Calculated properties

Ga$_3$Ni$_{12}$Hf (space group P4/mmm, No. 123) by PBE → largest single-site spin moment (m$_{max}$) 0.007 μ_B
Y2Sc2BN5 (space group R3m) by PBEsol → crystallographic density D$_x$ 5.157 g/cc, average distance from each atom to its closest neighbor 2.212 angstrom, lattice parameter along the a axis 3.206 angstrom, cell length c 37.83 angstrom, average distance from the B site to its 6 nearest neighbors 2.063 angstrom
Heusler MnCo$_2$Si (space group Fm$\bar{3}$m, No. 225) by LDA → lattice parameter along the a axis 5.513 angstrom, crystallographic density D$_x$ 7.964 g/cc, average distance from each atom to its closest neighbor 2.387 angstrom; vs experimental value: a = 5.62 Å (diffraction)
CoRu$_7$ (space group Pmmm, No. 47) by PET-OMat-S (machine-learned potential) → B$_0$ 271 GPa
SiWO$_5$ (space group Pmma, No. 51) by PBEsol → crystallographic density D$_x$ 6.350 g/cc, average distance from each atom to its closest neighbor 1.774 angstrom, lattice parameter along the a axis 7.539 angstrom, b-axis lattice constant 3.643 angstrom, cell length c 5.558 angstrom, mean first-shell distance ⟨R⟩ for the Si site 1.943 angstrom
ReSeS, two-dimensional crystal by PBEsol (remark: doubtful: it includes the strain energy of another functional's geometry) → formation energy from the elements -0.2 eV per atom
L12 Cu$_3$Pd (space group Pm$\bar{3}$m, No. 221), (001)-plane biaxial strain: -3% by MEAM (force field) → volume 12 Å3/atom; vs experimental value: unstrained Cu3Pd (Pm-3m): volume 12.56 Å³/atom (diffraction)
CoMnHf$_2$ (space group I4mm, No. 107) by PBEsol → formation energy from the elements -0.3 eV per atom